cubic ordered BaZr0.75Ti0.25O3 (space group Im-3m)
functional: rigid-ion Morse (force field)
volume: 14.3 Å³ per atom

CoPt2NiSi4 (space group Pm)
functional: PET-OMat-S (machine-learned potential)
volume: 13.7 Å³ per atom

cubic aluminium (space group Fm-3m)
functional: r2SCAN meta-GGA
volume: 15.9 Å³ per atom
measured: volume 16.41 Å³/atom (diffraction)

monoclinic Ga2Al4As3Sb3 (space group Pm)
functional: PET-OMat-S (machine-learned potential)
volume: 26.8 Å³ per atom

monoclinic ordered Si1.5Ge0.5C (space group Cc)
functional: PET-OMat-S (machine-learned potential)
volume: 13.4 Å³ per atom

ScTaO4 (space group I41/a)
functional: MACE-MPA-0 (machine-learned potential)
volume: 11.2 Å³ per atom

lithium niobate-type zinc metagermanate
functional: MACE-MPA-0 (machine-learned potential)
volume: 9.9 Å³ per atom

PdTa2Se5 (space group Cmcm)
functional: r2SCAN+D3(BJ)
volume: 22.9 Å³ per atom

cubic barium metastannate (space group Pm-3m)
functional: PW91
volume: 14.5 Å³ per atom
measured: volume 13.87 Å³/atom (diffraction)

K5NaSb2 (space group P3m1)
functional: r2SCAN meta-GGA
volume: 41.1 Å³ per atom

monoclinic YSc3In2N6 (space group C2/m)
functional: PET-OMat-S (machine-learned potential)
volume: 12.6 Å³ per atom

rhombohedral ordered Si0.5Ge0.5 (space group R-3m)
functional: DFT (PBE)
volume: 22.1 Å³ per atom

fcc copper
functional: DFT (PBEsol)
volume: 11.4 Å³ per atom
measured: volume 11.81 Å³/atom (diffraction)

rhombohedral LaScAlGaO6 (space group R3)
functional: DFT (PBEsol)
volume: 10.8 Å³ per atom

trigonal Sn2GeSe6 (space group P-31m)
functional: rev-vdW-DF2
volume: 25.3 Å³ per atom

rhombohedral CoNiTi2O6 (space group R3)
functional: DFT (PBEsol)
remark: not the ground state
volume: 9.9 Å³ per atom

monoclinic ordered Sn0.5Ge0.5S2 (space group P2/m)
functional: DFT-LDA
volume: 20.2 Å³ per atom

monoclinic Mg2Hg3ZnTe6 (space group Cm)
functional: SevenNet-l3i5 (machine-learned potential)
volume: 35.0 Å³ per atom

m-hafnium(IV) oxide
functional: DFT-LDA
volume: 11.1 Å³ per atom
measured: volume 11.53 Å³/atom (diffraction)

rhombohedral Mn2ZrSnO6 (space group R3)
functional: DFT (PBE)
remark: not the ground state
volume: 12.3 Å³ per atom

monoclinic ordered Ga0.25Al0.75N (space group Cm)
functional: CHGNet 0.3.0 (machine-learned potential)
volume: 10.9 Å³ per atom

tetragonal germanium disulphide (space group P42/nmc)
functional: PET-OMat-S+D3(BJ) (machine-learned potential)
volume: 21.6 Å³ per atom
measured: GeS2 (I-42d): volume 22.88 Å³/atom (diffraction)

tetragonal CoCu2Ti (space group P4mm)
functional: MACE-MPA-0 (machine-learned potential)
volume: 12.7 Å³ per atom

orthorhombic HfSnO4 (space group Cmmm)
functional: DFT (PBEsol)
volume: 12.3 Å³ per atom

orthorhombic Hg2SiO4 (space group Fddd)
functional: PBE+D3(BJ)
volume: 14.6 Å³ per atom

triclinic Ge2PbSiN4O2 (space group P1)
functional: MACE-MPA-0+D3(BJ) (machine-learned potential)
volume: 14.5 Å³ per atom

In3Ga2P3As2 (space group Cm)
functional: PET-MAD-S 1.6 (machine-learned potential)
volume: 24.6 Å³ per atom

orthorhombic YSc2In2N5 (space group Imm2)
functional: PET-OMAD-S+D3(BJ) (machine-learned potential)
volume: 12.0 Å³ per atom

CSi3 (space group P3m1)
functional: Tersoff (force field)
volume: 14.5 Å³ per atom

tetragonal ordered SrHf0.5Zr0.5O3 (space group P4/mcc)
functional: DFT (PBEsol)
volume: 13.6 Å³ per atom

rhombohedral Si5CGe4 (space group R3m)
functional: DFT (PBEsol)
volume: 19.0 Å³ per atom

hexagonal actinium mononitride (space group P63mc)
functional: PET-OMat-S (machine-learned potential)
volume: 25.2 Å³ per atom